First-principles data

| Compound | Space group | Case | expt. | Theory | Remark | Result |
|---|---|---|---|---|---|---|
| BN | P-6m2, hexagonal | (0001) biaxial strain, ε = -2.4% | - | LDA | - | lowest optical phonon at the zone centre (negative if imaginary) 51.09 cm⁻¹ |
| GeTeSe4 | Cmmm, orthorhombic | under an applied pressure of 1.5 GPa | - | LDA | - | density of states within about 0.2 eV of the Fermi level 0.652 states/eV per atom |
| Na2AgSn | P63/mmc | +0.75% uniaxial strain along [0001] | - | GGA-PBE | - | mean transverse strain -0.088 % |
| Gd2B4O9 | P-1, triclinic | - | - | PBE+U | - | formation energy -3.26 eV per atom |
| LaLuO3 | P3m1, trigonal | under an applied pressure of 4 GPa | - | GGA-PBE | without LO-TO splitting | highest zone-center phonon frequency 523 cm⁻¹ |
| GaAlSb2 | R3m, rhombohedral | - | - | LDA | - | calculated band gap 0.29 eV |
| Sc2AlN3 | P-3m1, trigonal | - | - | GGA-PBE | - | calculated band gap 0.39 eV |
| CoIr | R-3m | - | - | GGA-PBE | not the ground state | calculated band gap 0.00 eV |
| α-Ga2O3 | R-3c, rhombohedral | (0001) biaxial strain, ε = -1.6% | unstrained Ga2O3 (α, corundum, R-3c): band gap 5.1 eV | LDA | - | calculated band gap 2.92 eV |
| TiPtS4 | P2/m, monoclinic | - | - | PBE+D3(BJ) | doubtful: the gap is so narrow that the bands may be inverted | mean electron effective mass 0.38 electron masses |
| In4AlN5 | R3m | - | - | SevenNet-l3i5 (machine-learned potential) | - | lowest optical phonon at the zone centre (negative if imaginary) 54.45 cm⁻¹ |
| beta-quartz GeO2 | - | - | GeO2 (rutile, P42/mnm): optical gap 5.35 eV (direct-allowed transition) | GGA-PBEsol | - | calculated smallest direct gap 3.274 eV |
| Si7C6Ge | R3m, rhombohedral | under an applied pressure of 2 GPa | - | LDA | doubtful | density of states within about 0.4 eV of the Fermi level 0.129 states/eV per atom |
| ZrPtSi | F-43m, cubic | keeping the TiPtSi lattice | - | optB88-vdW | - | shear modulus (Hill average) 73.54 GPa; Young's modulus (Hill average) 201.2 GPa; elastic constant C11 333.0 GPa; elastic constant C12 214.8 GPa; elastic constant C44 85.17 GPa |
| Nb3Sb | Pm-3n, cubic | (001) biaxial strain, ε = -2.4% | unstrained Nb3Sb (Pm-3n): highest zone-centre phonon 264.6 cm⁻¹ (single crystal, 33 K, Raman scattering) | CHGNet 0.3.0 (machine-learned potential) | without LO-TO splitting | highest zone-center phonon frequency 206 cm⁻¹ |
| ZnSbBiS | P4/nmm, tetragonal | under an applied pressure of 3 GPa | - | GGA-PBEsol | - | volume 22.0 Å³ per atom |
| Sn2SeS3 | R-3m | - | - | WC | - | formation energy -0.49 eV per atom |
| BaSrPb2O6 | Pmma, orthorhombic | Pmma site ordering, fraction of unlike pairs = 67% | - | MACE-MPA-0 (machine-learned potential) | - | formation energy -1.86 eV per atom |
| In2GaSb3 | C2221, orthorhombic | - | - | GGA-PBE | - | formation energy -0.13 eV per atom |
| ZrPt2SnS8 | P2, monoclinic | - | - | rev-vdW-DF2 | - | mean distance from the Pt site to its 6 nearest neighbours 2.415 Å |
| SnSi3 | R3m, rhombohedral | under uniaxial strain of -1.5% in the [0001] direction | - | RPBE | - | energy relative to the unstrained cell 2.483 meV/atom; uniaxial stress, positive in tension -2.148 GPa |
| Sn3N4 | P31c, trigonal | - | Sn3N4 (γ, spinel, Fd-3m): bulk modulus 149 GPa (equation of state) | PET-OMAD-S (machine-learned potential) | - | bulk modulus 128 GPa |
| B2 InTe | - | - | - | LDA | doubtful: it includes the strain energy of another functional's geometry | energy relative to the rocksalt structure 211.5 meV/atom |
| ZrSi | Fm-3m, cubic | keeping the ZrAs lattice | - | GGA-PBE | - | bulk modulus 97 GPa |
| NbAlN2 | P-3m1, trigonal | (0001) biaxial strain, ε = -1.2% | - | GGA-PBEsol | - | density of states within about 0.2 eV of the Fermi level 0.245 states/eV per atom |
| Al3PAs2 | P3m1, trigonal | - | - | AM05 | - | formation energy -0.45 eV per atom |
| Ta2W3N5 | P-6m2, hexagonal | keeping the V2W3N5 lattice | - | LDA | - | density of states within about 0.2 eV of the Fermi level 0.315 states/eV per atom |
| InGaSe2 | - | 2D slab | - | revPBE | - | lowest optical phonon at the zone centre (negative if imaginary) 44.49 cm⁻¹ |
| HfTi2O6 | C2, monoclinic | - | - | WC | - | calculated band gap 3.84 eV |
| HfZrSi4 | Amm2 | - | - | MACE-MPA-0 (machine-learned potential) | - | lowest optical phonon at the zone centre (negative if imaginary) 118.6 cm⁻¹ |
| Ag2Cu3AuSn2 | Pm, monoclinic | - | - | MACE-MPA-0 (machine-learned potential) | without LO-TO splitting | highest zone-center phonon frequency 160 cm⁻¹ |
| MgZnO2 | R-3m, rhombohedral | under uniaxial strain of +0.5% in the [11-20] direction | - | GGA-PBEsol | - | lattice constant c 29.32 Å; density 5.279 g/cm³; mean distance to the nearest neighbour 2.110 Å; shortest distance from Zn to its first shell of neighbours 2.128 Å; longest distance from Zn to its first shell of neighbours 2.146 Å; mean transverse strain -0.131 % |